Si<sub>2</sub>S<sub>5</sub> (Cmcm, #63)
functional: r2SCAN+rVV10
cell volume per atom: 25.6 Å3/atom

V2O5 (Cm)
functional: r2SCAN+rVV10
cell volume per atom: 12.6 Å3/atom
experiment: V2O5 (Pmmn): volume = 12.80 Å³/atom (292 K, diffraction)

PdIn2Se4 (I-42d)
functional: a learned potential, on a structure that the potential relaxed and DFT didn't
mean atomic volume of the structure optimised with a machine-learned potential and not with DFT: 29.33 Å3/atom
MLIP formation energy (MLIP-relaxed structure, no DFT relaxation): -0.405 eV/atom
energy relative to competing phases from a machine-learning potential, on a geometry optimized with the potential but not with DFT: 190 meV/atom

ordered TiCo<sub>2</sub>Sn<sub>0.75</sub>Si<sub>0.25</sub> (I4/mmm, #139)
functional: DFT (r2SCAN)
formation energy: -0.44 eV/atom

Cu2Th2O7 (Fd-3m), double counting: following, kelvin: 600
functional: r2SCAN+DMFT at 600 K
smaller of the magnetic-ion shares of the valence and conduction band edge states in DMFT, taken as 0 when no gap exists or a wide band sets it: 0.00 %

CaNb<sub>6</sub>Ga (I4/mmm, #139)
functional: DFT (r2SCAN)
cell volume per atom: 19.9 Å3/atom

YCoNi<sub>4</sub> (F-43m, #216)
functional: DFT (r2SCAN)
cell volume per atom: 13.2 Å3/atom

ScMgCBr(10-12) (P6<sub>3</sub>mc, #186)
functional: DFT (r2SCAN)
remark: may be polar
surface energy per unit area: 1.05 J m⁻²

Mg<sub>3</sub>V<sub>4</sub>(PO<sub>4</sub>)<sub>6</sub> (P-1, #2)
functional: r2SCAN+U
bulk modulus B: 131 GPa

Cr2MnGe (Ama2)
functional: DFT (r2SCAN)
mass per unit volume: 7.05 g/cc
decomposition energy (negative if stable): 85 meV/atom
cohesive energy: 3.52 eV/atom
electronic DOS g(E<sub>F</sub>): 0.56 per eV per atom

MoRh<sub>2</sub>Cu (P2<sub>1</sub>/m, #11)
functional: DFT (r2SCAN)
mass per unit volume: 11.14 g/cc
decomposition energy (negative if stable): 40 meV/atom
cohesive energy: 5.25 eV/atom
electronic DOS g(E<sub>F</sub>): 0.61 per eV per atom

Zn<sub>2</sub>SiO<sub>4</sub>(101) (Fddd, #70)
functional: DFT (r2SCAN)
remark: perhaps lowered by a distortion
surface energy per unit area: 0.74 J m⁻²

Bi<sub>4</sub>OTe<sub>3</sub>IF<sub>3</sub> (P3m1, #156)
functional: hybrid DFT (HSE06)
computed smallest direct gap: 2.19 eV
computed E<sub>gap</sub> with SO coupling: 0.91 eV

Ge<sub>2</sub>NbO<sub>6</sub> (P2<sub>1</sub>/c, #14)
functional: DFT (r2SCAN)
formation energy: -2.14 eV/atom

Mn2InUO6 (R3)
functional: r2SCAN+U
cell volume per atom: 12.9 Å3/atom

K3Cu3P2 (R-3m)
functional: optB86b-vdW
computed smallest direct gap: 1.34 eV